First-principles data

r2SCAN meta-GGA predicts that Ca₆Ge₂O (No. 14) has a single-crystal elastic constant C44 of 38.8 GPa, a single-crystal elastic constant C55 of 35.1 GPa, a single-crystal elastic constant C66 of 31.1 GPa, a single-crystal elastic constant C15 of 0.3 GPa, a single-crystal elastic constant C25 of -0.7 GPa and a single-crystal elastic constant C35 of 0.1 GPa. r2SCAN meta-GGA predicts that Eu₂O₇Ta₂ (No. 63) has a mean atoms-in-molecules (AIM) basin volume for Eu of 17.9 Å3, a mean atoms-in-molecules (AIM) basin volume for Ta of 9.2 Å3 and a mean atoms-in-molecules (AIM) basin volume for O of 14.0 Å3. r2SCAN+rVV10 predicts that Br₄EuRb₂ (No. 55) has a closest Eu–Br contact distance of 2.97 Å and a closest Rb–Br contact distance of 3.36 Å. r2SCAN meta-GGA predicts that CCoLa (No. 14) has a CIE L* of 77, a colour parameter a* of 0.00, a CIELAB b* of 2 and a CIELAB chroma C* of 2. r2SCAN meta-GGA gives Ba₆O₁₅Rh₅ (No. 155) a DOS effective mass md* of the conduction band of 9.5 m_0, a CB effective density of states at 300 K of 7.3e+20 cm^-3, an energy of the next same-spin conduction band above the lowest conduction band of 0.00 eV, a hole eff. mass of 9.0 m_0, an effective hole mass for density of states calculations of 6.0 m_0 and a valence-band effective DOS at 300 K of 3.7e+20 cm^-3. r2SCAN meta-GGA gives Ir₂MgSn (No. 225) a mean atoms-in-molecules (AIM) basin volume for Mg of 4.8 Å3, a mean atoms-in-molecules (AIM) basin volume for Ir of 21.8 Å3 and a mean atoms-in-molecules (AIM) basin volume for Sn of 14.3 Å3. r2SCAN meta-GGA predicts that Hf₃Zn (No. 221) has an unscreened Drude plasma energy of 3.34 eV, a lowest bulk plasmon energy of 14.93 eV, a plasmonic quality factor −ε1/ε2 at 633 nm of 0.32, a solar energy absorption of an opaque layer of 37 %, a VLT (10 nm film) of 21 % and an interband ε2 averaged over 800–2500 nm of 46. As measured, C4H8N12O6 (P21/c) has a volume of 10.07 Å³/atom (293 K, diffraction). r2SCAN+rVV10 predicts that C₄H₈N₁₂O₆ (No. 14) has a volume per atom of 9.3 Å3/atom.